{"compound": "Tl3AsSe2S", "space_group": "Cm", "method": "PBEsol", "formation enthalpy [eV/atom]": -0.27}
{"compound": "Bi2O2Se", "space_group": "I4/mmm", "system": "neutral oxygen vacancy defect (VO), 25-atom cell", "method": "PBE", "avg. 1NN radial relaxation around the defect (+ outward, − inward) [Å]": -0.049, "maximum atomic displacement in the host lattice [Å]": 0.263}
{"compound": "NaFeAs", "space_group": "P4/nmm", "method": "PBE", "remark": "doubtful", "formation enthalpy [eV/atom]": -0.28}
{"compound": "ordered Sc0.6In0.2Al0.2N(110)", "space_group": "I4mm", "system": "8.9 Å film", "method": "PBEsol", "electron affinity [eV]": 3.07}
{"compound": "Ni2MnGa(100)", "space_group": "I4/mmm", "system": "7.6 Å film", "method": "PBE", "DOS near E_F (about ±0.2 eV) [states/eV per atom]": 0.725, "spin polarization near the Fermi level [%]": -13.00, "largest on-site spin moment [μ_B]": 3.775}
{"compound": "ScAgGe", "space_group": "P31m", "system": "neutral Sc interstitial, 27-atom cell", "method": "PBEsol", "remark": "doubtful: a label or description may not fit the structure that was computed", "DOS near E_F (about ±0.4 eV) [states/eV per atom]": 0.448}
{"compound": "AlGaP2", "space_group": "Pmmn", "system": "(001) surface, 14.4 Å film", "method": "PBEsol", "WF [eV]": 4.93}
{"compound": "B2 LuAu(110)", "system": "10.0 Å film", "method": "AM05", "remark": "doubtful: it includes the strain energy of another functional's geometry", "surface formation energy [J/m2]": 1.37}
{"compound": "HfPdSi", "space_group": "Pnma", "method": "PBE", "unit cell dimension a [Å]": 6.601, "cell parameter along the b axis [Å]": 3.894, "unit-cell parameter c [Å]": 7.610, "measured": "a = 6.57, b = 3.874, c = 7.565 Å (diffraction, on the paper's own axes)"}
{"compound": "CdHgTe2", "space_group": "P3m1", "system": "(11-20) surface, 9.2 Å film", "method": "AM05", "ionisation energy [eV]": 5.15}
{"compound": "ordered In0.75Ga0.25Se0.5S0.5", "space_group": "P3m1", "method": "HSE06@PBE", "computed band gap E_g [eV]": 1.11}
{"compound": "NiO", "space_group": "R-3m", "system": "lithium at the nickel position (LiNi), 1 in 14", "method": "PBEsol", "total magnetization of the cell [μ_B]": 1.001, "largest on-site spin moment [μ_B]": 1.256}
{"compound": "CuSn4(110)", "space_group": "Ccce", "system": "5.6 Å film", "method": "PBEsol", "surface formation energy [J/m2]": 0.48}
{"compound": "YTaO4", "space_group": "P21", "system": "Hf substituting for Y, 1 in 4", "method": "PBEsol", "unit cell dimension a [Å]": 5.126, "cell parameter along the b axis [Å]": 5.186, "unit-cell parameter c [Å]": 5.259, "⟨d_NN⟩ (dopant site, 7-fold coordination) [Å]": 2.160, "volume change per atom [%]": -1.540}
{"compound": "rhombohedral MoS2", "system": "nanosheet, 2 layers", "method": "vdW-DF2", "effective mass of electrons [m_0]": 0.51}
{"compound": "TiVMnFe(110)", "space_group": "P4mm", "system": "8.1 Å film", "method": "PBE", "remark": "doubtful", "DOS near E_F (about ±0.2 eV) [states/eV per atom]": 1.009}